[HSE06] RhF3 (Fd-3m): calculated widest gap in the density of states around EF = 3.090 eV, calculated energy gap between occupied and unoccupied states = 3.090 eV
[HSE06] RbKAu2S2 (Amm2), Ag substituting for Au, 6.25% Ag: calculated widest gap in the density of states around EF = 2.954 eV, calculated energy gap between occupied and unoccupied states = 2.954 eV
[vdW-DF-cx] Cd5S2Se3 (I-4m2): calculated widest gap in the density of states around EF = 0.606 eV, calculated energy gap between occupied and unoccupied states = 0.606 eV
[r2SCAN+D4] Ga3TeSeS, 2D sheet: calculated widest gap in the density of states around EF = 1.901 eV, calculated energy gap between occupied and unoccupied states = 1.901 eV
[r2SCAN] Te3Se8IO3 (P1), middle pair: calculated widest gap in the density of states around EF = 1.119 eV, calculated energy gap between occupied and unoccupied states = 1.119 eV
[HSE06] Al7SiP6As2 (Imm2), far pair (remark: doubtful: the run may have ended in a false, metastable or unconverged electronic or spin state): calculated widest gap in the density of states around EF = 1.772 eV
[HISS] GaHgSbTe (R3m), tellurium-site selenium (Se_Te), 25% Se: calculated widest gap in the density of states around EF = 0.597 eV, calculated energy gap between occupied and unoccupied states = 0.597 eV
[HSE06] In4CdSb4Se (Cm): calculated widest gap in the density of states around EF = 0.298 eV, calculated energy gap between occupied and unoccupied states = 0.298 eV
[r2SCAN] GaAl3Sb3As (R3m), gallium-site lead (Pb_Ga), 1 in 4: calculated widest gap in the density of states around EF = 0.310 eV, calculated energy gap between occupied and unoccupied states = 0.000 eV
[HSE06] CdSe (Fm-3m), Cu substituting for Cd, 1 in 16: calculated widest gap in the density of states around EF = 0.261 eV, calculated energy gap between occupied and unoccupied states = 0.000 eV; vs measured: undoped CdSe (phase not stated): band gap = 1.74 eV (direct, approximate)
[HSE06] PdSe6Cl2 (P21/c), neutral Pd vacancy, 36-atom cell: calculated widest gap in the density of states around EF = 1.647 eV, calculated energy gap between occupied and unoccupied states = 0.000 eV
[r2SCAN] Sn2Gd2O7 (Fd-3m), oxygen-site carbon (C_O) (next to 4 Gd), 1 in 28: calculated widest gap in the density of states around EF = 1.353 eV, calculated energy gap between occupied and unoccupied states = 0.000 eV; vs measured: undoped Sn2Gd2O7 (Fd-3m): band gap = 4.9 eV (experimental value quoted from Pei et al.)
[r2SCAN] HfCu3Cs2F12 (R-3m) (remark: not the ground state): calculated widest gap in the density of states around EF = 1.881 eV, calculated energy gap between occupied and unoccupied states = 1.277 eV
[PBEsol+SOC] cubic CaSiO3 perovskite: calculated widest gap in the density of states around EF = 3.989 eV, calculated energy gap between occupied and unoccupied states = 3.989 eV
[HSE06] Hg2CdS3 (Cmc21), mercury-site indium (In_Hg), 1 in 12: calculated widest gap in the density of states around EF = 0.933 eV, calculated energy gap between occupied and unoccupied states = 0.000 eV
[HSE06] TiAg2Cs2S4 (P42/mcm): calculated widest gap in the density of states around EF = 2.476 eV, calculated energy gap between occupied and unoccupied states = 2.476 eV; vs measured: band gap = 2.44 eV (optical absorption)
[HSE06] SnGe7Te8 (Pm), neutral tellurium monovacancy (V_Te) (site 3 of 6), 32-atom cell: calculated widest gap in the density of states around EF = 0.487 eV, calculated energy gap between occupied and unoccupied states = 0.000 eV
[TM] BiBaBO4 (P-1), neutral oxygen monovacancy (V_O) (site 1 of 3), 28-atom cell: calculated widest gap in the density of states around EF = 1.573 eV, calculated energy gap between occupied and unoccupied states = 1.573 eV
[DD-RSH-CAM] Fr4TeO5 (I4), tellurium-site niobium (Nb_Te), 1 in 4 (remark: doubtful: the cell's symmetry or starting geometry may have kept it from a lower structure): calculated widest gap in the density of states around EF = 2.399 eV, calculated energy gap between occupied and unoccupied states = 2.399 eV, largest local magnetic moment (spin contribution) = 0.322 μB
[PBEsol] Cs3MnH5 (I4/mcm), neutral Li interstitial, 36-atom cell: calculated widest gap in the density of states around EF = 1.368 eV, calculated energy gap between occupied and unoccupied states = 0.000 eV
[rMS-RPBEl] Cr4ZnMnS8 (F-43m): calculated widest gap in the density of states around EF = 0.787 eV, calculated energy gap between occupied and unoccupied states = 0.787 eV
[PBEsol] Fr2AgSbCl6 (Fm-3m), neutral Cl vacancy, 30-atom cell (remark: doubtful): calculated widest gap in the density of states around EF = 0.588 eV
[HSE06] PdSO4 (C2/c): calculated widest gap in the density of states around EF = 3.243 eV, calculated energy gap between occupied and unoccupied states = 3.243 eV
[HSE06] chalcopyrite CuBSe2, copper-site aluminum (Al_Cu), 1 in 10 (remark: doubtful: the moment doesn't fit the electron count, so bands are partly filled on this k-mesh): calculated widest gap in the density of states around EF = 1.600 eV, calculated energy gap between occupied and unoccupied states = 0.000 eV, total spin moment per cell = 1.724 μB, largest local magnetic moment (spin contribution) = 0.215 μB
[vdW-DF2] K2CdN12 (C2/m): calculated widest gap in the density of states around EF = 3.026 eV, calculated energy gap between occupied and unoccupied states = 3.026 eV
[PBEsol] ZnCd3S3Se (Cm), zinc-site indium (In_Zn), 1 in 4: calculated widest gap in the density of states around EF = 0.672 eV, calculated energy gap between occupied and unoccupied states = 0.000 eV
[HSE06] Sn3Pb3Se2Te4 (Cm), lead-site bismuth (Bi_Pb) (site 1 of 3), 1 in 9: calculated widest gap in the density of states around EF = 0.394 eV, calculated energy gap between occupied and unoccupied states = 0.000 eV
[HSE06] AgS2 (P2/c), neutral sulfur monovacancy (V_S) (site 2 of 2), 24-atom cell: calculated widest gap in the density of states around EF = 1.421 eV, calculated energy gap between occupied and unoccupied states = 0.133 eV
[HSE06+D3(BJ)] AsTeS2 (P1): calculated widest gap in the density of states around EF = 1.715 eV, calculated energy gap between occupied and unoccupied states = 1.715 eV
[HSE06] IrCs3O4 (I4/mmm), iridium-site ruthenium (Ru_Ir), 1 in 4 (remark: doubtful): calculated widest gap in the density of states around EF = 1.374 eV
[HSE06] Ge3Si2C3 (Fmm2), neutral carbon antisite on the germanium site (C_Ge) (next to 2 Ge and 2 Si), 40-atom cell: calculated widest gap in the density of states around EF = 1.107 eV, calculated energy gap between occupied and unoccupied states = 1.107 eV
[HSE06] VTiSc2O6 (R3), neutral vanadium monovacancy (v_V), 40-atom cell (remark: not the ground state; doubtful: the run may have ended in a false, metastable or unconverged electronic or spin state): calculated widest gap in the density of states around EF = 1.985 eV, calculated energy gap between occupied and unoccupied states = 0.000 eV, largest local magnetic moment (spin contribution) = 1.788 μB